Relaxed structures from a DFT study of interstitial Cl in AlF3 (R-3c)

They can include metastable forms and reference structures, such as a clean host or a free molecule. Learned potentials proposed many of the starting structures, and made any amorphous part.

A periodic cell (Al16ClF48, charge +2, atomic moments summing to 0.9 μB), relaxed in r2SCAN with forces of up to 0.20 eV/Å left:
65
Lattice="-4.884 -8.4593 0 -9.768 0 0 -4.884 -2.8198 -8.323" pbc="T T T"
Al -9.764 -5.636 -8.309
F -14.092 -9.872 -7.353
F -16.059 -8.236 -7.352
F -8.997 -7.112 -7.369
F -11.453 -5.578 -7.365
F -8.895 -4.24 -7.355
F -9.418 -9.825 -7.332
F -11.309 -8.117 -7.251
F -13.675 -7.298 -7.335
F -13.576 -3.887 -7.324
F -6.34 -3.268 -7.325
F -6.838 -5.767 -7.177
F -11.143 -3.064 -7.248
Al -14.583 -8.478 -6.319
Al -9.852 -8.479 -6.234
Al -7.273 -4.297 -6.195
Al -12.196 -4.14 -6.223
F -8.222 -8.668 -5.465
F -7.831 -2.814 -5.369
F -15.53 -9.579 -5.292
F -13.157 -8.739 -5.288
F -15.127 -7.105 -5.316
F -12.619 -2.691 -5.268
F -10.767 -9.597 -5.196
F -10.223 -7.062 -5.203
F -13.216 -5.28 -5.249
F -8.339 -5.322 -5.183
F -10.786 -4.551 -5.21
F -5.85 -4.565 -5.158
Al -16.984 -9.704 -4.328
Al -12.28 -9.881 -4.225
Al -14.679 -5.801 -4.245
Al -9.793 -5.649 -4.14
F -3.979 -1.157 -3.363
F -6.803 -8.393 -3.233
F -13.669 -6.866 -3.227
F -11.262 -5.971 -3.153
F -6.359 -6.018 -3.194
F -9.384 -4.205 -3.159
Cl -4.479 -2.861 -3.204
F -6.633 -2.651 -3.187
F -8.878 -1.702 -3.245
F -11.787 -8.523 -3.126
F -8.8 -6.749 -3.125
F -11.324 -2.407 -3.145
F -4.465 -4.603 -2.937
Al -9.79 -2.775 -2.157
Al -12.252 -7.077 -2.139
Al -7.334 -7.083 -2.13
F -8.338 -8.2 -1.075
F -5.933 -7.401 -1.055
F -10.793 -7.321 -1.097
F -7.812 -5.689 -1.095
F -12.666 -5.616 -1.052
F -10.722 -3.898 -1.096
F -8.31 -3.139 -1.09
F -10.187 -1.417 -1.069
F -13.23 -8.102 -1.048
F -5.853 -3.956 -0.91
F -5.386 -1.405 -0.916
F -3.35 -3.071 -0.838
Al -9.808 -8.334 -0.079
Al -7.417 -4.313 -0.097
Al -14.667 -8.467 -0.032
Al -12.053 -4.282 -0.036
